PbReO4Cl (Pmn21): theory against experiment

Volume. Calculations give 16.62 Å³/atom with r2SCAN+rVV10, 16.92 Å³/atom with HSE06+D3, 19.89 Å³/atom with DFT-PBE and 17.42 Å³/atom with DFT-r2SCAN. Experiment gives 17.10 Å³/atom (173 K, diffraction).